Within PBEsol, WLi3O3F3 in R3, #146 is found to have a volume of 10.3 Å³/atom.
Within r2SCAN, ordered BeSn0.5Si0.5Sb1.5As0.5 in P1, #1 is found to have a volume of 24.9 Å³/atom.
Zn3Cd3S2Se4 in Pm, #6 was studied in PBEsol, where its volume equals 24.1 Å³/atom.
Within PBEsol, ZnZr3N in Cmcm, #63 is found to have a volume of 16.6 Å³/atom.
Sc3Se2S2 in C2/m was studied in MACE-MPA-0 (machine-learned potential), where its volume equals 21.3 Å³/atom.
Within AM05, K2TeBr4 in I4/mmm is found to have a volume of 37.9 Å³/atom.
Within PBEsol, ordered AgGaTe1.5Se0.5 in Fmm2, #42 is found to have a volume of 28.4 Å³/atom.
Within r2SCAN, Sc4PAsBiSb in Imma, #74 is found to have a volume of 22.9 Å³/atom.
Within HSE06, CoCs3H6 in Fm-3m, #225 is found to have a volume of 17.9 Å³/atom.
MoTi4 in P21/m, #11 was studied in r2SCAN, where its volume equals 16.7 Å³/atom.
Within PBEsol, HfZrMoIr in F-43m is found to have a volume of 17.2 Å³/atom.
Within LDA, Mg2SiGeO6 in C2/m is found to have a volume of 8.5 Å³/atom.
Within r2SCAN, Sn2In3Ni5 in Cmcm, #63 is found to have a volume of 15.9 Å³/atom.
Within r2SCAN, ordered Mg0.25Cd0.5Hg0.25Se0.25Te0.75 in P1, #1 is found to have a volume of 33.3 Å³/atom.
Cu8V in I4/mmm, #139 was studied in PBEsol (remark: not the ground state), where its volume equals 11.7 Å³/atom.
elpasolite LaNaCs2Cl6 in Fm-3m, #225 was studied in PBEsol+D3(BJ), where its volume equals 30.9 Å³/atom.
orthorhombic antiperovskite Ca3SiO in Pnma, #62 was studied in PBEsol, where its volume equals 20.4 Å³/atom. Experiment gives Ca3SiO (Pnma) a volume of 20.98 Å³/atom (diffraction).
Within PBEsol, BiCuSr in R3m, #160 is found to have a volume of 27.5 Å³/atom.
V2ZnHg3Ga2 in Fmmm was studied in r2SCAN, where its volume equals 16.7 Å³/atom.
FeZrScGe2 in C2/m, #12 was studied in r2SCAN+rVV10, where its volume equals 16.7 Å³/atom.
ordered Tl2Zn0.5Hg0.5SnS4 in P2, #3 was studied in HSE06, where its volume equals 28.5 Å³/atom.
In5BAs6 in Pm was studied in r2SCAN, where its volume equals 25.8 Å³/atom.
Within HSE06, Ba3OsRu2Rh3P6 in F222 is found to have a volume of 19.7 Å³/atom.
Within r2SCAN, Ti3CoSi2 in Pnnm is found to have a volume of 14.2 Å³/atom.